At the PET-OMat, harmonic, on a structure that the potential relaxed and DFT didn't level, TaVH$_{3}$ (P4/nmm, tetragonal) (element: H) shows a wavenumber of the lowest-lying q = 0 optical phonon computed with an ML potential (negative for an unstable mode) of 72 cm⁻¹, a highest Γ-point phonon frequency without LO-TO splitting (machine-learning potential) of 1376 cm⁻¹, a phonon ω$_{min}$ over cell-doubling q (ML potential, < 0 if imaginary) of 44 cm⁻¹, a frequency of the most unstable phonon mode with a machine-learned interatomic potential (negative, or 0 if all modes are stable) of 0 cm⁻¹, a highest phonon frequency from a machine-learned interatomic potential of 1402 cm⁻¹ and an average phonon frequency from a machine-learning interatomic potential of 835 cm⁻¹. At the a learned potential, harmonic, on a structure that the potential relaxed and DFT didn't level, Na$_{4}$LiZr$_{2}$F$_{13}$ (C2/m, monoclinic) (element: Li) shows a wavenumber of the lowest-lying q = 0 optical phonon computed with an ML potential (negative for an unstable mode) of -49 cm⁻¹, a highest Γ-point phonon frequency without LO-TO splitting (machine-learning potential) of 596 cm⁻¹, a phonon ω$_{min}$ over cell-doubling q (ML potential, < 0 if imaginary) of -99 cm⁻¹, a frequency of the most unstable phonon mode with a machine-learned interatomic potential (negative, or 0 if all modes are stable) of -99 cm⁻¹ and a highest phonon frequency from a machine-learned interatomic potential of 628 cm⁻¹. At the a learned potential, harmonic, on a structure that the potential relaxed and DFT didn't level, Ba$_{2}$PbMoO$_{6}$ (R3, rhombohedral) shows a wavenumber of the lowest-lying q = 0 optical phonon computed with an ML potential (negative for an unstable mode) of 52 cm⁻¹, a highest Γ-point phonon frequency without LO-TO splitting (machine-learning potential) of 766 cm⁻¹, a phonon ω$_{min}$ over cell-doubling q (ML potential, < 0 if imaginary) of -18 cm⁻¹, a frequency of the most unstable phonon mode with a machine-learned interatomic potential (negative, or 0 if all modes are stable) of -23 cm⁻¹ and a highest phonon frequency from a machine-learned interatomic potential of 784 cm⁻¹. At the a learned potential, harmonic, on a structure that the potential relaxed and DFT didn't level, BaBeSi$_{3}$O$_{8}$ (P2$_{1}$, monoclinic) (element: Ba) shows a wavenumber of the lowest-lying q = 0 optical phonon computed with an ML potential (negative for an unstable mode) of 40 cm⁻¹, a highest Γ-point phonon frequency without LO-TO splitting (machine-learning potential) of 1261 cm⁻¹, a phonon ω$_{min}$ over cell-doubling q (ML potential, < 0 if imaginary) of -33 cm⁻¹, a frequency of the most unstable phonon mode with a machine-learned interatomic potential (negative, or 0 if all modes are stable) of -33 cm⁻¹ and a highest phonon frequency from a machine-learned interatomic potential of 1361 cm⁻¹. At the a learned potential, harmonic, on a structure that the potential relaxed and DFT didn't level, BaTeF6 (Pm) shows a wavenumber of the lowest-lying q = 0 optical phonon computed with an ML potential (negative for an unstable mode) of 53 cm⁻¹, a highest Γ-point phonon frequency without LO-TO splitting (machine-learning potential) of 618 cm⁻¹, a phonon ω$_{min}$ over cell-doubling q (ML potential, < 0 if imaginary) of 13 cm⁻¹, a frequency of the most unstable phonon mode with a machine-learned interatomic potential (negative, or 0 if all modes are stable) of 0 cm⁻¹, a highest phonon frequency from a machine-learned interatomic potential of 660 cm⁻¹ and an average phonon frequency from a machine-learning interatomic potential of 251 cm⁻¹. At the a learned potential, harmonic, on a structure that the potential relaxed and DFT didn't level, LaCN2F (P63/mmc) shows a wavenumber of the lowest-lying q = 0 optical phonon computed with an ML potential (negative for an unstable mode) of 18 cm⁻¹, a highest Γ-point phonon frequency without LO-TO splitting (machine-learning potential) of 2184 cm⁻¹, a phonon ω$_{min}$ over cell-doubling q (ML potential, < 0 if imaginary) of -71 cm⁻¹, a frequency of the most unstable phonon mode with a machine-learned interatomic potential (negative, or 0 if all modes are stable) of -79 cm⁻¹ and a highest phonon frequency from a machine-learned interatomic potential of 2203 cm⁻¹. At the a learned potential, harmonic, on a structure that the potential relaxed and DFT didn't level, NaCa$_{4}$(BO$_{3}$)$_{3}$ (Ama2, orthorhombic) shows a wavenumber of the lowest-lying q = 0 optical phonon computed with an ML potential (negative for an unstable mode) of 46 cm⁻¹, a highest Γ-point phonon frequency without LO-TO splitting (machine-learning potential) of 1332 cm⁻¹, a phonon ω$_{min}$ over cell-doubling q (ML potential, < 0 if imaginary) of -48 cm⁻¹, a frequency of the most unstable phonon mode with a machine-learned interatomic potential (negative, or 0 if all modes are stable) of -48 cm⁻¹ and a highest phonon frequency from a machine-learned interatomic potential of 1409 cm⁻¹. According to a learned potential, harmonic, on a structure that the potential relaxed and DFT didn't, NaAlSiSe4 (I222) (element: Na) has a wavenumber of the lowest-lying q = 0 optical phonon computed with an ML potential (negative for an unstable mode) of 37 cm⁻¹, a highest Γ-point phonon frequency without LO-TO splitting (machine-learning potential) of 479 cm⁻¹, a phonon ω$_{min}$ over cell-doubling q (ML potential, < 0 if imaginary) of 29 cm⁻¹, a frequency of the most unstable phonon mode with a machine-learned interatomic potential (negative, or 0 if all modes are stable) of 0 cm⁻¹, a highest phonon frequency from a machine-learned interatomic potential of 502 cm⁻¹ and an average phonon frequency from a machine-learning interatomic potential of 194 cm⁻¹. According to a learned potential, harmonic, on a structure that the potential relaxed and DFT didn't, Zr$_{2}$WGe$_{2}$ (P4/mbm, tetragonal) (element: Ge) has a wavenumber of the lowest-lying q = 0 optical phonon computed with an ML potential (negative for an unstable mode) of 88 cm⁻¹, a highest Γ-point phonon frequency without LO-TO splitting (machine-learning potential) of 301 cm⁻¹, a phonon ω$_{min}$ over cell-doubling q (ML potential, < 0 if imaginary) of 69 cm⁻¹, a frequency of the most unstable phonon mode with a machine-learned interatomic potential (negative, or 0 if all modes are stable) of 0 cm⁻¹, a highest phonon frequency from a machine-learned interatomic potential of 309 cm⁻¹ and an average phonon frequency from a machine-learning interatomic potential of 184 cm⁻¹. According to a learned potential, harmonic, on a structure that the potential relaxed and DFT didn't, pyrochlore Hg$_{2}$Ta$_{2}$O$_{7}$ has a wavenumber of the lowest-lying q = 0 optical phonon computed with an ML potential (negative for an unstable mode) of 36 cm⁻¹, a highest Γ-point phonon frequency without LO-TO splitting (machine-learning potential) of 924 cm⁻¹, a phonon ω$_{min}$ over cell-doubling q (ML potential, < 0 if imaginary) of 37 cm⁻¹, a frequency of the most unstable phonon mode with a machine-learned interatomic potential (negative, or 0 if all modes are stable) of 0 cm⁻¹, a highest phonon frequency from a machine-learned interatomic potential of 929 cm⁻¹ and an average phonon frequency from a machine-learning interatomic potential of 309 cm⁻¹. At the a learned potential, harmonic, on a structure that the potential relaxed and DFT didn't level, Nb3Mo3BeSn2 (P-62m) (element: Sn) shows a wavenumber of the lowest-lying q = 0 optical phonon computed with an ML potential (negative for an unstable mode) of 99 cm⁻¹, a highest Γ-point phonon frequency without LO-TO splitting (machine-learning potential) of 622 cm⁻¹, a phonon ω$_{min}$ over cell-doubling q (ML potential, < 0 if imaginary) of 43 cm⁻¹, a frequency of the most unstable phonon mode with a machine-learned interatomic potential (negative, or 0 if all modes are stable) of 0 cm⁻¹, a highest phonon frequency from a machine-learned interatomic potential of 626 cm⁻¹ and an average phonon frequency from a machine-learning interatomic potential of 218 cm⁻¹. According to PET-OMAD, harmonic (on a structure that the potential relaxed and DFT didn't), Ca$_{2}$ZnAlGe$_{2}$ (P$\bar{6}$m2, hexagonal) has a wavenumber of the lowest-lying q = 0 optical phonon computed with an ML potential (negative for an unstable mode) of -40 cm⁻¹, a highest Γ-point phonon frequency without LO-TO splitting (machine-learning potential) of 376 cm⁻¹, a phonon ω$_{min}$ over cell-doubling q (ML potential, < 0 if imaginary) of -52 cm⁻¹, a frequency of the most unstable phonon mode with a machine-learned interatomic potential (negative, or 0 if all modes are stable) of -52 cm⁻¹ and a highest phonon frequency from a machine-learned interatomic potential of 376 cm⁻¹. According to PET-OMAD, harmonic (on a structure that the potential relaxed and DFT didn't), BeZnSn$_{2}$Sb$_{4}$ (I$\bar{4}$2m, tetragonal) has a wavenumber of the lowest-lying q = 0 optical phonon computed with an ML potential (negative for an unstable mode) of 46 cm⁻¹, a highest Γ-point phonon frequency without LO-TO splitting (machine-learning potential) of 460 cm⁻¹, a phonon ω$_{min}$ over cell-doubling q (ML potential, < 0 if imaginary) of 33 cm⁻¹, a frequency of the most unstable phonon mode with a machine-learned interatomic potential (negative, or 0 if all modes are stable) of 0 cm⁻¹, a highest phonon frequency from a machine-learned interatomic potential of 466 cm⁻¹ and an average phonon frequency from a machine-learning interatomic potential of 159 cm⁻¹. According to PET-OMat, harmonic (on a structure that the potential relaxed and DFT didn't), TaCr$_{2}$H$_{3}$ (R$\bar{3}$m, rhombohedral) (element: H) has a wavenumber of the lowest-lying q = 0 optical phonon computed with an ML potential (negative for an unstable mode) of 98 cm⁻¹, a highest Γ-point phonon frequency without LO-TO splitting (machine-learning potential) of 1606 cm⁻¹, a phonon ω$_{min}$ over cell-doubling q (ML potential, < 0 if imaginary) of 74 cm⁻¹, a frequency of the most unstable phonon mode with a machine-learned interatomic potential (negative, or 0 if all modes are stable) of 0 cm⁻¹, a highest phonon frequency from a machine-learned interatomic potential of 1606 cm⁻¹ and an average phonon frequency from a machine-learning interatomic potential of 736 cm⁻¹. According to a learned potential, harmonic, on a structure that the potential relaxed and DFT didn't, I2O5 (C2) has a wavenumber of the lowest-lying q = 0 optical phonon computed with an ML potential (negative for an unstable mode) of 65 cm⁻¹, a highest Γ-point phonon frequency without LO-TO splitting (machine-learning potential) of 862 cm⁻¹, a phonon ω$_{min}$ over cell-doubling q (ML potential, < 0 if imaginary) of -15 cm⁻¹, a frequency of the most unstable phonon mode with a machine-learned interatomic potential (negative, or 0 if all modes are stable) of -15 cm⁻¹ and a highest phonon frequency from a machine-learned interatomic potential of 903 cm⁻¹. Experimentally, I2O5 (P21/c) has a highest zone-centre phonon of 834 cm⁻¹ (Raman spectroscopy). At the a learned potential, harmonic, on a structure that the potential relaxed and DFT didn't level, ordered Sr$_{0.5}$Ca$_{0.5}$RhSi$_{2}$ (Amm2, orthorhombic) (element: Rh) shows a wavenumber of the lowest-lying q = 0 optical phonon computed with an ML potential (negative for an unstable mode) of 50 cm⁻¹, a highest Γ-point phonon frequency without LO-TO splitting (machine-learning potential) of 415 cm⁻¹, a phonon ω$_{min}$ over cell-doubling q (ML potential, < 0 if imaginary) of 33 cm⁻¹, a frequency of the most unstable phonon mode with a machine-learned interatomic potential (negative, or 0 if all modes are stable) of 0 cm⁻¹, a highest phonon frequency from a machine-learned interatomic potential of 416 cm⁻¹ and an average phonon frequency from a machine-learning interatomic potential of 207 cm⁻¹. According to a learned potential, harmonic, on a structure that the potential relaxed and DFT didn't, GdMgOsH$_{6}$ (F$\bar{4}$3m, cubic) (element: H) has a wavenumber of the lowest-lying q = 0 optical phonon computed with an ML potential (negative for an unstable mode) of 129 cm⁻¹, a highest Γ-point phonon frequency without LO-TO splitting (machine-learning potential) of 1858 cm⁻¹, a phonon ω$_{min}$ over cell-doubling q (ML potential, < 0 if imaginary) of 64 cm⁻¹, a frequency of the most unstable phonon mode with a machine-learned interatomic potential (negative, or 0 if all modes are stable) of 0 cm⁻¹, a highest phonon frequency from a machine-learned interatomic potential of 1858 cm⁻¹ and an average phonon frequency from a machine-learning interatomic potential of 744 cm⁻¹. At the a learned potential, harmonic, on a structure that the potential relaxed and DFT didn't level, Li$_{2}$TiTeO$_{6}$ (R3, rhombohedral) shows a wavenumber of the lowest-lying q = 0 optical phonon computed with an ML potential (negative for an unstable mode) of 217 cm⁻¹, a highest Γ-point phonon frequency without LO-TO splitting (machine-learning potential) of 852 cm⁻¹, a phonon ω$_{min}$ over cell-doubling q (ML potential, < 0 if imaginary) of 121 cm⁻¹, a frequency of the most unstable phonon mode with a machine-learned interatomic potential (negative, or 0 if all modes are stable) of 0 cm⁻¹, a highest phonon frequency from a machine-learned interatomic potential of 932 cm⁻¹ and an average phonon frequency from a machine-learning interatomic potential of 417 cm⁻¹. According to a learned potential, harmonic, on a structure that the potential relaxed and DFT didn't, YNi$_{2}$Zn$_{3}$ (P6/mmm, hexagonal) (element: Y) has a wavenumber of the lowest-lying q = 0 optical phonon computed with an ML potential (negative for an unstable mode) of 93 cm⁻¹, a highest Γ-point phonon frequency without LO-TO splitting (machine-learning potential) of 282 cm⁻¹, a phonon ω$_{min}$ over cell-doubling q (ML potential, < 0 if imaginary) of 76 cm⁻¹, a frequency of the most unstable phonon mode with a machine-learned interatomic potential (negative, or 0 if all modes are stable) of 0 cm⁻¹, a highest phonon frequency from a machine-learned interatomic potential of 302 cm⁻¹ and an average phonon frequency from a machine-learning interatomic potential of 156 cm⁻¹. According to a learned potential, harmonic, on a structure that the potential relaxed and DFT didn't, TlGe2SbSe6 (P1) (element: Tl) has a wavenumber of the lowest-lying q = 0 optical phonon computed with an ML potential (negative for an unstable mode) of 26 cm⁻¹, a highest Γ-point phonon frequency without LO-TO splitting (machine-learning potential) of 310 cm⁻¹, a phonon ω$_{min}$ over cell-doubling q (ML potential, < 0 if imaginary) of 8 cm⁻¹, a frequency of the most unstable phonon mode with a machine-learned interatomic potential (negative, or 0 if all modes are stable) of 0 cm⁻¹, a highest phonon frequency from a machine-learned interatomic potential of 320 cm⁻¹ and an average phonon frequency from a machine-learning interatomic potential of 137 cm⁻¹. According to a learned potential, harmonic, on a structure that the potential relaxed and DFT didn't, SrCdAsH (P3m1, trigonal) has a wavenumber of the lowest-lying q = 0 optical phonon computed with an ML potential (negative for an unstable mode) of 104 cm⁻¹, a highest Γ-point phonon frequency without LO-TO splitting (machine-learning potential) of 1173 cm⁻¹, a phonon ω$_{min}$ over cell-doubling q (ML potential, < 0 if imaginary) of 51 cm⁻¹, a frequency of the most unstable phonon mode with a machine-learned interatomic potential (negative, or 0 if all modes are stable) of 0 cm⁻¹, a highest phonon frequency from a machine-learned interatomic potential of 1289 cm⁻¹ and an average phonon frequency from a machine-learning interatomic potential of 315 cm⁻¹. At the a learned potential, harmonic, on a structure that the potential relaxed and DFT didn't level, PdH (F$\bar{4}$3m, cubic) shows a wavenumber of the lowest-lying q = 0 optical phonon computed with an ML potential (negative for an unstable mode) of 958 cm⁻¹, a highest Γ-point phonon frequency without LO-TO splitting (machine-learning potential) of 958 cm⁻¹, a phonon ω$_{min}$ over cell-doubling q (ML potential, < 0 if imaginary) of 77 cm⁻¹, a frequency of the most unstable phonon mode with a machine-learned interatomic potential (negative, or 0 if all modes are stable) of 0 cm⁻¹, a highest phonon frequency from a machine-learned interatomic potential of 1152 cm⁻¹ and an average phonon frequency from a machine-learning interatomic potential of 551 cm⁻¹. According to a learned potential, harmonic, on a structure that the potential relaxed and DFT didn't, Ta(TeO$_{3}$)$_{2}$Cl (P$\bar{1}$, triclinic) has a wavenumber of the lowest-lying q = 0 optical phonon computed with an ML potential (negative for an unstable mode) of 31 cm⁻¹, a highest Γ-point phonon frequency without LO-TO splitting (machine-learning potential) of 1024 cm⁻¹, a phonon ω$_{min}$ over cell-doubling q (ML potential, < 0 if imaginary) of -63 cm⁻¹, a frequency of the most unstable phonon mode with a machine-learned interatomic potential (negative, or 0 if all modes are stable) of -63 cm⁻¹ and a highest phonon frequency from a machine-learned interatomic potential of 1030 cm⁻¹. At the a learned potential, harmonic, on a structure that the potential relaxed and DFT didn't level, Y$_{22}$Al$_{23}$B$_{18}$ (P$\bar{3}$m1, trigonal) shows a wavenumber of the lowest-lying q = 0 optical phonon computed with an ML potential (negative for an unstable mode) of 28 cm⁻¹, a highest Γ-point phonon frequency without LO-TO splitting (machine-learning potential) of 712 cm⁻¹, a phonon ω$_{min}$ over cell-doubling q (ML potential, < 0 if imaginary) of 15 cm⁻¹, a frequency of the most unstable phonon mode with a machine-learned interatomic potential (negative, or 0 if all modes are stable) of 0 cm⁻¹, a highest phonon frequency from a machine-learned interatomic potential of 712 cm⁻¹ and an average phonon frequency from a machine-learning interatomic potential of 289 cm⁻¹. According to PET-MAD, harmonic (on a structure that the potential relaxed and DFT didn't), Au$_{3}$TlBi$_{2}$ (P$\bar{6}$m2, hexagonal) has a wavenumber of the lowest-lying q = 0 optical phonon computed with an ML potential (negative for an unstable mode) of 26 cm⁻¹, a highest Γ-point phonon frequency without LO-TO splitting (machine-learning potential) of 127 cm⁻¹, a phonon ω$_{min}$ over cell-doubling q (ML potential, < 0 if imaginary) of 14 cm⁻¹, a frequency of the most unstable phonon mode with a machine-learned interatomic potential (negative, or 0 if all modes are stable) of 0 cm⁻¹, a highest phonon frequency from a machine-learned interatomic potential of 149 cm⁻¹ and an average phonon frequency from a machine-learning interatomic potential of 66 cm⁻¹. At the a learned potential, harmonic, on a structure that the potential relaxed and DFT didn't level, SiP$_{2}$O$_{7}$ (P6$_{3}$/m, hexagonal) shows a wavenumber of the lowest-lying q = 0 optical phonon computed with an ML potential (negative for an unstable mode) of 97 cm⁻¹, a highest Γ-point phonon frequency without LO-TO splitting (machine-learning potential) of 1331 cm⁻¹, a phonon ω$_{min}$ over cell-doubling q (ML potential, < 0 if imaginary) of 42 cm⁻¹, a frequency of the most unstable phonon mode with a machine-learned interatomic potential (negative, or 0 if all modes are stable) of -43 cm⁻¹ and a highest phonon frequency from a machine-learned interatomic potential of 1342 cm⁻¹. In experiments on SiP2O7 (cubic, Pa-3), the highest zone-centre phonon is 1234 cm⁻¹ (polycrystal, Ag mode, Raman spectroscopy). At the PET-MAD, harmonic, on a structure that the potential relaxed and DFT didn't level, KNa$_{2}$PO$_{4}$ (Pnma, orthorhombic) shows a wavenumber of the lowest-lying q = 0 optical phonon computed with an ML potential (negative for an unstable mode) of 19 cm⁻¹, a highest Γ-point phonon frequency without LO-TO splitting (machine-learning potential) of 1062 cm⁻¹, a phonon ω$_{min}$ over cell-doubling q (ML potential, < 0 if imaginary) of 37 cm⁻¹, a frequency of the most unstable phonon mode with a machine-learned interatomic potential (negative, or 0 if all modes are stable) of 0 cm⁻¹, a highest phonon frequency from a machine-learned interatomic potential of 1087 cm⁻¹ and an average phonon frequency from a machine-learning interatomic potential of 373 cm⁻¹. According to a learned potential, harmonic, on a structure that the potential relaxed and DFT didn't, CsErCdTe$_{3}$ (Cmcm, orthorhombic) (element: Cs) has a wavenumber of the lowest-lying q = 0 optical phonon computed with an ML potential (negative for an unstable mode) of 31 cm⁻¹, a highest Γ-point phonon frequency without LO-TO splitting (machine-learning potential) of 174 cm⁻¹, a phonon ω$_{min}$ over cell-doubling q (ML potential, < 0 if imaginary) of 17 cm⁻¹, a frequency of the most unstable phonon mode with a machine-learned interatomic potential (negative, or 0 if all modes are stable) of 0 cm⁻¹, a highest phonon frequency from a machine-learned interatomic potential of 177 cm⁻¹ and an average phonon frequency from a machine-learning interatomic potential of 91 cm⁻¹. According to a learned potential, harmonic, on a structure that the potential relaxed and DFT didn't, Sc2Mg5Ir3 (P4/mbm) (element: Sc) has a wavenumber of the lowest-lying q = 0 optical phonon computed with an ML potential (negative for an unstable mode) of 13 cm⁻¹, a highest Γ-point phonon frequency without LO-TO splitting (machine-learning potential) of 373 cm⁻¹, a phonon ω$_{min}$ over cell-doubling q (ML potential, < 0 if imaginary) of -55 cm⁻¹, a frequency of the most unstable phonon mode with a machine-learned interatomic potential (negative, or 0 if all modes are stable) of -55 cm⁻¹ and a highest phonon frequency from a machine-learned interatomic potential of 379 cm⁻¹. According to PET-OMAD, harmonic (on a structure that the potential relaxed and DFT didn't), RbInP$_{2}$S$_{6}$ (P312, trigonal) (element: Rb) has a wavenumber of the lowest-lying q = 0 optical phonon computed with an ML potential (negative for an unstable mode) of 47 cm⁻¹, a highest Γ-point phonon frequency without LO-TO splitting (machine-learning potential) of 555 cm⁻¹, a phonon ω$_{min}$ over cell-doubling q (ML potential, < 0 if imaginary) of 21 cm⁻¹, a frequency of the most unstable phonon mode with a machine-learned interatomic potential (negative, or 0 if all modes are stable) of 0 cm⁻¹, a highest phonon frequency from a machine-learned interatomic potential of 589 cm⁻¹ and an average phonon frequency from a machine-learning interatomic potential of 230 cm⁻¹. At the a learned potential, harmonic, on a structure that the potential relaxed and DFT didn't level, Li$_{2}$SrMg$_{2}$Pt (P$\bar{3}$m1, trigonal) (element: Sr) shows a wavenumber of the lowest-lying q = 0 optical phonon computed with an ML potential (negative for an unstable mode) of 25 cm⁻¹, a highest Γ-point phonon frequency without LO-TO splitting (machine-learning potential) of 380 cm⁻¹, a phonon ω$_{min}$ over cell-doubling q (ML potential, < 0 if imaginary) of 8 cm⁻¹, a frequency of the most unstable phonon mode with a machine-learned interatomic potential (negative, or 0 if all modes are stable) of 0 cm⁻¹, a highest phonon frequency from a machine-learned interatomic potential of 392 cm⁻¹ and an average phonon frequency from a machine-learning interatomic potential of 196 cm⁻¹. According to a learned potential, harmonic, on a structure that the potential relaxed and DFT didn't, Zr$_{4}$V$_{3}$P$_{5}$O$_{28}$ (R$\bar{3}$, rhombohedral) has a wavenumber of the lowest-lying q = 0 optical phonon computed with an ML potential (negative for an unstable mode) of -29 cm⁻¹, a highest Γ-point phonon frequency without LO-TO splitting (machine-learning potential) of 1245 cm⁻¹, a frequency of the most unstable phonon mode with a machine-learned interatomic potential (negative, or 0 if all modes are stable) of -29 cm⁻¹ and a highest phonon frequency from a machine-learned interatomic potential of 1245 cm⁻¹.